Simulation summary

Co4Ti4YDy (Cmmm, orthorhombic) / MACE-MPA-0 (machine-learned potential) / G_VRH: 46.90 GPa / Hill Young's modulus E_H: 124.8 GPa / maximum zone-centre vibrational frequency of the computational cell: 297.2 1/cm / alloy formation enthalpy from the I4/mmm parent compounds YTi2Co2 and DyTi2Co2: 0.234 meV atom⁻¹ / isotropic Poisson ratio (VRH): 0.330 / v_L (polycrystal): 5.304 km/s
L12 Mn3Pt (Pm-3m), +1.2% uniaxial strain along [110] / GGA-PBEsol (remark: doubtful) / V/N: 12 Å³/atom; vs experiment: unstrained Mn3Pt (Pm-3m): volume = 14.08 Å³/atom (diffraction)